Simulation summary

formula; symmetry; system; functional; remark; result; experiment
Nd2InTe; #63; -; r2SCAN; -; V/N 31.5 A^3/atom; -
Pd8CuAu2; #12; -; r2SCAN; the magnetic order is undecided; magnetic moment per atom 0.17 Bohr magnetons per atom; -
orthorhombic SiAs2; -; -; r2SCAN+rVV10; -; "theoretical difference between the minimum direct gap and the fundamental band gap of the freestanding monolayer 0.00 eV; IP of the freestanding monolayer 5.55 eV; ΔE_vac across an isolated layer 0.00 eV; theoretical bandgap difference ΔEg (isolated layer minus bulk crystal) 0.55 eV; isolated-layer net areal moment density m/A 0 μB per nm²"; -
La2Rh4Ga3; #64; V_La⁰ center; r2SCAN; -; vacancy-induced change in total magnetic moment 0.00 μB; -
(100)-oriented Sr16SnSi7O32 surface; #1; -; r2SCAN; -; E_surf 0.95 J/m2; -
TiGaSi; #63; -; LDA; -; V/N 14.3 A^3/atom; -
Mg2CdZn2Se5; #119; -; an optimally tuned hybrid (PBE-based, with a spin-orbit correction); -; theoretical smallest vertical gap minus fundamental gap at the optimally tuned hybrid level 0.00 eV; -
SrAu2Ge2; #139; -; LDA; -; B0 88 GPa; -
Cu2BeGeS4; I-42m; -; HSE06; -; theoretical bandgap energy 1.65 eV; -
Ag2CrF8; P21/c; -; r2SCAN; -; heat of formation -1.95 eV/atom; -
Sc4In2O9; #165; -; HSE06; -; theoretical bandgap energy 5.36 eV; -
Ba3Cu11; Immm; -; r2SCAN+rVV10; -; heat of formation 0.03 eV/atom; -
Ta4N5; #87; F_i center; r2SCAN; -; "binding energy of an extra fluorine atom to the host lattice 0.10 eV; relaxation volume of one F interstitial 6.2 Å^3; Δμ_tot of the cell upon incorporation of a single F atom 0.00 μB"; -
Bi2GeO5; #36; -; r2SCAN; -; lowest formation energy of an AB + BA antisite defect pair 1.84 eV; -
CsNa5As2; #71; -; r2SCAN+rVV10; -; heat of formation -0.50 eV/atom; -
Ti3Cu4Al2; P-3m1; -; r2SCAN; -; "crystallographic density Dx 5.99 g/cm^3; ΔE vs. competing phases 27 meV/atom; cohesion energy 4.38 eV/atom; DOS at the Fermi level 0.32 per eV per atom"; -
Y2AgTe; #63; -; r2SCAN+rVV10; -; V/N 26.9 A^3/atom; -
Ca2ZnN2; #139; -; HSE06; -; theoretical smallest valence-to-conduction band separation at the same k-point 1.96 eV; smallest direct gap 1.9 eV (crystalline Ca2ZnN2, powder)
β-SnB4O7; -; -; HSE06; -; "theoretical smallest valence-to-conduction band separation at the same k-point 5.42 eV; theoretical band gap including spin-orbit coupling 4.73 eV; crystallographic density Dx 4.45 g/cm^3; ΔE vs. competing phases 10 meV/atom"; density 4.44 g/cm³ (β, calculated from X-ray cell)
Ti6GaGe; #187; -; RPBE; -; "energy of chlorine adsorption with the revised Perdew–Burke–Ernzerhof (RPBE) functional -2.57 eV; relative adsorption energy Ead(Cl) − Ead(OH) at the RPBE level -0.167 eV"; -
Ni2SbTe2; #194; -; r2SCAN+rVV10; -; V/N 20.8 A^3/atom; volume 20.75 Å³/atom (diffraction)
(010)-oriented AgGa3(NO2)4(NO3)16 surface; #1; -; r2SCAN+rVV10; perhaps lowered by a distortion; E_surf 0.25 J/m2; -
chalcopyrite BeSnP2; -; Cr_Sn center; r2SCAN, against HSE06's band edges; -; "acceptor level position above Ev 0.93 eV; depth of the defect's deepest level from the nearer band edge 0.71 eV"; -
In3GaBi4; P-43m; (311) surface; r2SCAN+rVV10; -; E_surf 0.49 J/m2; -
In2Te; P-3m1; -; r2SCAN; -; V/N 35.7 A^3/atom; -
rock-salt MgS; Fm-3m; Cl on S's site; a hydrogen-like model (on r2SCAN+rVV10's band mass); a hydrogen-like estimate; "deepest defect level from the nearest band edge (HSE06) 0.02 eV; HSE06 dopant donor ionization energy EC − ED 0.02 eV"; -
(101)-oriented Cd5Se4S surface; #119; -; r2SCAN; -; E_surf 0.45 J/m2; -
rhombohedral Sb2Te3; R-3m; -; rev-vdW-DF2; -; "crystallographic density Dx 6.35 g/cm^3; ΔE vs. competing phases -31 meV/atom; DOS at the Fermi level 0.00 per eV per atom"; density 6.505 g/cm³ (trigonal)
FeSi-type RuSi; P213; -; r2SCAN; -; high-frequency dielectric constant ε∞ (r2SCAN) 34.17; -
Y3Ni2Ge3; Cmcm; (010) surface; the study of adsorption in HSE06+D4 (starting from r2SCAN's structures); -; energy change on oxygen adsorption using the HSE06 hybrid functional with Grimme's D4 dispersion -1.44 eV; -
(221)-oriented W3Al surface; #223; -; r2SCAN; -; vacuum work function 4.28 eV; -
Y3Cu2Ga; #63; -; r2SCAN; the magnetic order is undecided; "maximum atomic magnetic moment μ_max 0.08 μB; μ0M 0.05 T; magnitude of the spin polarisation P at the Fermi energy 2 %"; -